{"formula": "hexagonal Zr12MnCoTe4", "sg": "P-62m, no. 189", "xc": "SevenNet-0 (machine-learned potential)", "minimum optical phonon frequency ω_min at the Γ point (imaginary modes negative) [cm^-1]": 43.18}
{"formula": "B2 YZn", "sg": "Pm-3m", "xc": "LDA", "atomic volume [Å^3/atom]": 20.9, "experimental value": "volume = 22.56 Å³/atom (diffraction)"}